With HSE, we obtain for CdTi2C (R3m) a lowest zone-center optical phonon frequency (negative if imaginary) of 84.42 cm^-1.
With GGA-PBEsol, we obtain for eta-Sn$_{4}$Au (Ccce) (+1.6% biaxial strain in the (010) plane, other dimensions held) a lowest zone-center optical phonon frequency (negative if imaginary) of 29.38 cm^-1.
Calculations on CoLaPoO$_{6}$ (P312) with GGA-PBEsol yield a lowest zone-center optical phonon frequency (negative if imaginary) of 111.2 cm^-1.
With HSE, we obtain for TaNi2 (Cmmm) (on the lattice of TaRh2) a lowest zone-center optical phonon frequency (negative if imaginary) of -105.2 cm^-1.
Calculations on RuCu4 (R-3m) with HSE yield a lowest zone-center optical phonon frequency (negative if imaginary) of 61.36 cm^-1.
Calculations on Mg$_{2}$CdSTe$_{2}$ (C222) with r²SCAN yield a lowest zone-center optical phonon frequency (negative if imaginary) of 24.97 cm^-1.
With GGA-PBEsol, we obtain for RuGe$_{2}$ (Pnnm) (on the lattice of PtGe2) a lowest zone-center optical phonon frequency (negative if imaginary) of 40.43 cm^-1.
Measurements on Al0.5Ga0.5N (alloy, P63mc) find an electronic permittivity of 4.4 (film, in the basal plane, infrared ellipsometry). With GGA-PBEsol, we obtain for ordered Al$_{0.5}$Ga$_{0.5}$N (R3m) (+1.6% biaxial strain in the (0001) plane) a lowest zone-center optical phonon frequency (negative if imaginary) of 114.2 cm^-1, a ⟨ε$_{∞}$⟩ of 5.325, an isotropically averaged refractive index n(λ → ∞) of 2.308 and a birefringence (n$_{e}$ − n$_{o}$) of -0.034.